First-principles data

Cu2AlGaO4 [P-3m1, No. 164]; LDA; average volume per atom 10.2 Å^3/atom
fcc Ni, nonmagnetic calculation; r2SCAN; average volume per atom 10.4 Å^3/atom [expt.: Ni (Fm-3m): volume 10.94 Å³/atom (293 K, diffraction)]
FeCoNi [P3m1, No. 156], [0001] axis strained uniaxially by +3%; PBEsol; average volume per atom 10.8 Å^3/atom
HfVS4 [P-6m2, No. 187], -0.8% isotropic strain within the (0001) plane; PBE+D3(BJ); average volume per atom 18.7 Å^3/atom
Ge2ScGaS5 [P3m1, No. 156], under an applied pressure of 8 GPa; LDA; average volume per atom 16.9 Å^3/atom
Pt3SSe5 [P3m1, No. 156], -2% isotropic strain within the (0001) plane; PBE+D3(BJ); average volume per atom 19.1 Å^3/atom
Ir5Ni3Ge4 [Pmm2, No. 25]; SevenNet-0 (machine-learned potential) (remark: doubtful: it relaxed to a cell whose proportions differ from the given one's by over 8%); average volume per atom 13.9 Å^3/atom
CsRbFCl [P4/mmm, No. 123]; PBEsol; average volume per atom 33.2 Å^3/atom
LaLuAl2O6 [I-42m], +2.4% biaxial strain in the (100) plane; PBEsol; average volume per atom 10.7 Å^3/atom
MnPtNi6 [P4/mmm, No. 123], [110] axis strained uniaxially by +2%; MACE-MPA-0 (machine-learned potential); average volume per atom 11.9 Å^3/atom
SiGe3O8 [C2, No. 5]; r2SCAN; average volume per atom 14.5 Å^3/atom
GaAl2As3 [I-4m2]; PBE; average volume per atom 23.7 Å^3/atom
cubic perovskite PbVO3, opposite spins on successive (110) layers; PBE; average volume per atom 11.9 Å^3/atom [expt.: PbVO3 (P4mm): volume 13.45 Å³/atom (90 K, diffraction)]
B3As2Sb [Cm, No. 8]; PBE; average volume per atom 15.4 Å^3/atom
alpha-alane (AlH3), -0.75% isotropic strain within the (10-10) plane; r2SCAN; average volume per atom 8.2 Å^3/atom [expt.: unstrained AlH3 (Pnnm): volume 9.52 Å³/atom (293 K, diffraction)]
GeSnO3 [Amm2, No. 38]; PBE; average volume per atom 13.9 Å^3/atom